First-principles data

crystal	symmetry	system	theory	volume [Å³/atom]	measured
In2AlAsSb2	P3m1, no. 156	ε_biax = +3% in the (0001) plane	r2SCAN meta-GGA	32	-
germanium (Ge)	-	-	SevenNet-l3i5 (machine-learned potential)	24	volume 22.63 Å³/atom (diffraction)